First-principles data

RuCa2LiO6 (I4/m), -0.8% uniaxial strain along [110] / DFT-PBEsol / volume 10.8 Å³ per atom
Al4BN4As (R3m), at 1 GPa / DFT-PBEsol / volume 11.4 Å³ per atom
Sn3Co2Fe3 (R3m), at 3 GPa / DFT-PBEsol / volume 13.6 Å³ per atom
C2H6Zn (P2_1/c), at 8 GPa / HSE06+D3 / volume 6.9 Å³ per atom
Zr4TiHfSi4 (P4/m), -1% biaxial strain in the (001) plane / DFT-PBEsol / volume 17.4 Å³ per atom
P4SeO7 (P-1), at 2 GPa / PET-OMAD-S+D3(BJ) (machine-learned potential) / volume 13.3 Å³ per atom
GeSe2 (P6_3/mmc) / vdW-DF3-opt1 / volume 21.6 Å³ per atom
Zn6SSe2Te3 (Pm) / DFT-PBEsol / volume 24.5 Å³ per atom
MgSrGe4 (P6/mmm) / vdW-DF-cx / volume 22.2 Å³ per atom
Ba3GeO5 (P-43m) / MACE-MPA-0 (machine-learned potential) / volume 20.0 Å³ per atom
CH7N7O4 (Pc) / rVV10 / volume 9.0 Å³ per atom; vs observed: volume = 9.59 Å³/atom (293 K, diffraction)
high-pressure orthorhombic FeP4 / BLYP / volume 15.4 Å³ per atom; vs observed: volume = 14.13 Å³/atom (diffraction)
Cr2WV2 (R-3m) / PET-OMat-S (machine-learned potential) / volume 13.2 Å³ per atom
C2H3P (Cmc2_1) / HSE06+D3 / volume 14.4 Å³ per atom
TlKCl4 (I4_1/a), +3% biaxial strain in the (100) plane / DFT (r2SCAN) / volume 31.5 Å³ per atom; vs observed: unstrained TlKCl4 (I41/a): volume = 30.33 Å³/atom (diffraction)
Au (Fm-3m) / EAM (force field) / volume 17.0 Å³ per atom; vs observed: volume = 16.96 Å³/atom (diffraction)